Simulation summary

GGA-PBEsol predicts that the (0001) facet of Ga2Li3 [R-3m, #166] (4.6 Å slab) has an E_vac − E_F of 2.77 eV.
GGA-PBEsol gives the (111) facet of L12 AlZr3 (10.0 Å slab) an E_vac − E_F of 4.20 eV.
LDA predicts that the (0001) facet of hcp cobalt [P6_3/mmc, #194] (15.8 Å slab) has an E_vac − E_F of 4.38 eV. Measurements on it find a work function of 5.2 eV (single crystal, (0001) face, angle-resolved photoemission).
PBE+D3(BJ) predicts that a (100) surface slab of ordered Sn0.5Ge0.5O2 (~10 Å thick ({110} of the parent tetragonal lattice), outermost O replaced by S) has an E_vac − E_F of 5.67 eV.
LDA gives the (010) surface of ZrGa2 [Cmmm] (13.0 Å film) an E_vac − E_F of 4.17 eV.
LDA gives the (010) facet of CCrN2Nb2 [Imm2, #44] (4.3 Å slab) an E_vac − E_F of 3.67 eV.
GGA-PBEsol gives the (010) facet of N3Nb2Ta [Amm2, #38] (7.3 Å slab) an E_vac − E_F of 4.23 eV.
GGA-PBEsol gives the (010) surface of TiMo [Cmmm] (11.6 Å film) an E_vac − E_F of 4.70 eV.
vdW-DF-cx gives the (110) surface of NbRu2Al [Fm-3m] (6.4 Å film) an E_vac − E_F of 4.43 eV.
r²SCAN gives the (100) facet of Ni4Pt3 [C2/m, #12] (10.7 Å slab) an E_vac − E_F of 5.12 eV.
GGA-PBE gives the (001) facet of bcc iron (5.7 Å slab) an E_vac − E_F of 3.96 eV. When the (001) surface of Fe (Im-3m) is measured, the work function is 4.4 eV ((001) face, approximate value).
GGA-PBE gives the (100) surface of Pt2Si [I4/mmm] (9.8 Å film) an E_vac − E_F of 5.28 eV. In the lab, Pt2Si (I4/mmm) shows a work function of 5.6 eV.
GGA-PBE predicts that the (100) facet of ordered Ta0.8Nb0.2C [C2/m, #12] (13.7 Å slab) has an E_vac − E_F of 4.19 eV.
GGA-PBEsol predicts that the (100) facet of sodium iron arsenide [P4/nmm, #129] (7.7 Å slab) (remark: doubtful) has an E_vac − E_F of 3.23 eV. In experiments on NaFeAs (P4/nmm), the work function is 2.45 eV (on the (001) face, by laser photoemission, on a cleaved crystal).
GGA-PBE predicts that the (110) facet of rock salt zirconium nitride [Fm-3m, #225] (6.4 Å slab) has an E_vac − E_F of 2.86 eV. In the lab, ZrN (Fm-3m) shows a work function of 3.9 eV.
GGA-PBEsol gives the (001) facet of fcc lanthanum (15.4 Å slab) an E_vac − E_F of 2.87 eV. Experiment gives La (P63/mmc) a work function of 3.3 eV (value at 0 K).
LDA predicts that the (111) facet of face-centered cubic gold (4.7 Å slab) has an E_vac − E_F of 5.87 eV. In the lab, it shows a work function of 5.31 eV ((111) face).
RPBE gives the (10-10) facet of ordered Ga0.5Al0.5 [R-3m, #166] (6.7 Å slab) an E_vac − E_F of 3.92 eV.
GGA-PBE gives a sheet of MoReSe4 [Cm] (2 layers) an E_vac − E_F of 4.11 eV.
r²SCAN gives the (10-10) facet of chromium gallium carbide MAX phase [P6_3/mmc, #194] (7.4 Å slab) (remark: doubtful) an E_vac − E_F of 4.20 eV.
r²SCAN predicts that the (110) surface of NbNiSi [F-43m] (9.9 Å film) has an E_vac − E_F of 4.64 eV.
LDA gives a 2D form of NbS2Te6W3 an E_vac − E_F of 5.08 eV.
GGA-PBE predicts that the (010) surface of WMo [Cmmm] (6.7 Å film) has an E_vac − E_F of 4.78 eV.
GGA-PBEsol gives the (11-20) facet of Cu3Ni [R-3m, #166] (6.2 Å slab) (remark: doubtful: the cells may be in different spin or electronic states, so their differences needn't come from the stated change) an E_vac − E_F of 4.56 eV.
r²SCAN predicts that the (010) facet of ordered Zr0.5Ti0.5Si2 [Amm2, #38] (9.0 Å slab) has an E_vac − E_F of 4.44 eV.
GGA-PBE gives a (110) surface slab of GeNiPtSi (~7 Å thick ({110} of the parent tetragonal lattice), outermost Ge replaced by V) an E_vac − E_F of 4.72 eV.
GGA-PBE gives the (001) surface of RuNiSi2 [P21] (9.1 Å film) an E_vac − E_F of 4.52 eV.
LDA gives the (110) facet of CuTi [P4/mmm, #123] (9.3 Å slab) an E_vac − E_F of 4.12 eV.
GGA-PBEsol predicts that a (110) surface slab of CoNiSi2 (~9 Å thick ({110} of the parent tetragonal lattice), outermost Co replaced by Fe) has an E_vac − E_F of 4.93 eV.
GGA-PBEsol gives the (110) surface of L10 FeNi [P4/mmm] (5.2 Å film) an E_vac − E_F of 4.76 eV.
GGA-PBE predicts that the (11-20) surface of Ag2In [R3m] (9.1 Å film) has an E_vac − E_F of 3.93 eV.
PW91 gives a (001) surface slab of NiSi2Ti (with a thickness of about 10 Å, orientation given in the ordered crystal's own axes) an E_vac − E_F of 3.61 eV.